Calculated properties

1. In2Ga2BAs5 [R3m]: LDA N(E) within ~0.2 eV of EF 0.039 states/eV per atom
2. InAsO₄ [#63]: HSE12s calculated largest spacing between adjacent energy levels near the Fermi level 4.104 eV, calculated energy gap between occupied and unoccupied states 4.104 eV
3. InGa2P2As [P3m1]: r²SCAN a 4.012 Å, cell parameter along the c axis 19.70 Å
4. VFe₅C₂ [#4]: SevenNet-0 (machine-learned potential) speed of sound (shear waves, polycrystal) 2.146 km/s, θD from the mean sound velocity 339.6 K
5. Sr2ScZrO6 [P21/c], (010) surface, 11.6 Å film: PBEsol N(E) within ~0.2 eV of EF 1.028 states/eV per atom
6. Si₅Ge₃Sn₂ [#44], Si_Ge× (site 3 of 3), vs. pure elements, 30 atoms/cell: LDA (remark: doubtful: it includes the strain energy of another functional's geometry) energy of formation 0.08 eV
7. Mg₄RhNi [#97]: r²SCAN volume 17.6 Å^3/atom
8. PdPS [#60], isolated sheet, number of layers: 1: HISS E_vac − E_CBM 4.05 eV
9. HfNbPt2Ge2 [Pmn21]: HSE06 calculated Eg 0.00 eV
10. Rb₂Pt₃Se₄ [#69]: r²SCAN ΔEf -0.80 eV atom⁻¹
11. PtNi₃GeSi₃ [#146], Co_Pt, 1 out of 4: OFR2 (remark: doubtful: it includes the strain energy of another functional's geometry) substitutional energy -0.65 eV
12. IrCo₁₁ [#187], Rh_Co (site 3 of 6), 9.09% Rh doping: PBEsol+DMFT highest long-lived on-site d-electron moment in the paramagnetic (PM) phase 0.762 μ_B, instantaneous d-shell moment (maximum over sites) 1.629 μ_B
13. Fr₂NiH₂F₂ [#69]: r²SCAN electron effective mass 1.12 m_e
14. L10 CoPt, Na dopant on a Co site, 1 of 16 replaced: PBEsol a 2.667 Å, cell parameter along the c axis 3.692 Å, ⟨d⟩ from the doped site to its 12 NNs 2.715 Å, per-atom volume change ΔV/V0 1.348 %
15. Ga4AlN5 [Imm2], C substituting for N (next to 4 Ga), 1 in 25: PBEsol+D3 (remark: doubtful: it includes the strain energy of another functional's geometry) substitutional energy 4.31 eV
16. ZrTeS4, Sb substituting for Te in a sheet, 1 in 6: HLE16 workfunction 7.54 eV
17. HfTa₂Ge₂ [#127]: HSE06 calculated Eg 0.00 eV
18. WSe₃O₁₂ [#148]: PBEsol volume 10.3 Å^3/atom
19. HfZrI₃BrCl₂ [#1]: r²SCAN+D3(BJ) volume 34.2 Å^3/atom
20. epsilon-FeSi-type NiSi: HSE06 calculated Eg 0.00 eV [measured: NiSi (Pnma): band gap = 0 eV (a metal, no gap)]
21. FePd9Sn2 [P4/mmm], neutral Pd vacancy (site 3 of 4), 24-atom cell, from the pure elements: PBEsol energy of formation 1.28 eV
22. Pb₂ClF₅ [#107]: LDA (remark: doubtful: it includes the strain energy of another functional's geometry) E_mix (ref. PbF₃ and PbCl₃, both Fm3̄m) -9.887 meV atom⁻¹
23. BaPd₆Si₄ [#187], In_Si (8-fold site), 1 out of 12: r²SCAN+SOC (remark: doubtful: it includes the strain energy of another functional's geometry) substitutional energy 0.30 eV
24. CoPdNi₂ [#8], Ni_Co×, supercell of 36 atoms: SOGGA N(E) within ~0.4 eV of EF 1.292 states/eV per atom, spin polarisation near the Fermi level -64.25 %, total magnetic moment per cell 28.58 μ_B, maximum spin magnetic moment on a single atom 1.800 μ_B
25. Hf₄Pd [#139], Nb_Hf (13-fold site), 1 out of 20: r²SCAN substitutional energy 0.59 eV
26. Na₃HoCl₆(001) surface [#14], d_slab = 10.1 Å: HSE06 maximum spin magnetic moment on a single atom 3.936 μ_B
27. SrPtPoO₆ [#149]: rMS-RPBEl calculated min. direct gap 1.828 eV
28. CoIr2Cu3Al3 [Fmm2]: MS1 (remark: doubtful: it includes the strain energy of another functional's geometry) E_mix (ref. CoCuAl and IrCuAl, both I4mm) -7.303 meV atom⁻¹
29. Hf2As [P-62m], (10-10) surface, 6.2 Å film: HSE12 N(E) within ~0.2 eV of EF 0.255 states/eV per atom
30. Hg₂Zn₂STe₃ [#8]: r²SCAN a 16.20 Å, unit-cell parameter b 4.370 Å, cell parameter along the c axis 7.524 Å
31. KCaAs [#129], v_As×, supercell of 24 atoms: HSE06 calculated largest spacing between adjacent energy levels near the Fermi level 0.604 eV, calculated energy gap between occupied and unoccupied states 0.399 eV, total magnetic moment per cell 1 μ_B, maximum spin magnetic moment on a single atom 0.031 μ_B
32. infinite-layer SrCuO2 [P4/mmm], Na substituting for Sr, 1 in 8: r²SCAN (remark: doubtful) substitutional energy 3.85 eV